Simulation summary

In the lab, AlN (F-43m) shows a highest zone-centre phonon of 646 cm⁻¹ (film, infrared spectroscopic ellipsometry). We ran PBE on w-AlN (remark: without LO-TO splitting) and found that its highest phonon wavenumber at q = 0 (without LO–TO splitting) is 708 cm⁻¹.